First-principles data

We ran r²SCAN on orthorhombic zirconium molybdenum ruthenium silicide Zr2MoRu3Si3 [Amm2] ((001)-plane biaxial strain: +1.5%) and found that its mean atomic volume is 15.5 Å³/atom.

We ran GGA-PBE on Fe2CoNi [Cm] (at 5 GPa) and found that its mean atomic volume is 11.1 Å³/atom.

When trigonal CHfN2Ti2 [P3m1] ((0001)-plane biaxial strain: -1%) is calculated with SevenNet-l3i5 (machine-learned potential), the mean atomic volume is 10.5 Å³/atom.

When wurtzite InP [P63mc] is calculated with GGA-PBE, the mean atomic volume is 26.4 Å³/atom. In the lab, InP (F-43m) shows a volume of 25.41 Å³/atom (diffraction).

We ran GFN1-xTB (tight binding) on tetragonal cobalt nickel silicide Co2NiSi6 [I4/mmm] and found that its mean atomic volume is 14.0 Å³/atom.

When trigonal titanium dioxide (TiO2) [P3221] ((0001)-plane biaxial strain: +1.6%) is calculated with Buckingham (force field), the mean atomic volume is 21.5 Å³/atom. Measurements on unstrained TiO2 (P42/mnm) find a volume of 10.41 Å³/atom (diffraction).

When orthorhombic sodium calcium cobalt fluoride Na2CaCoF7 [Ima2] is calculated with PBE+U, the mean atomic volume is 15.1 Å³/atom.

We ran GGA-PBE on orthorhombic cadmium tin magnesium oxide Cd2SnMgO4 [Pmm2] and found that its mean atomic volume is 16.3 Å³/atom.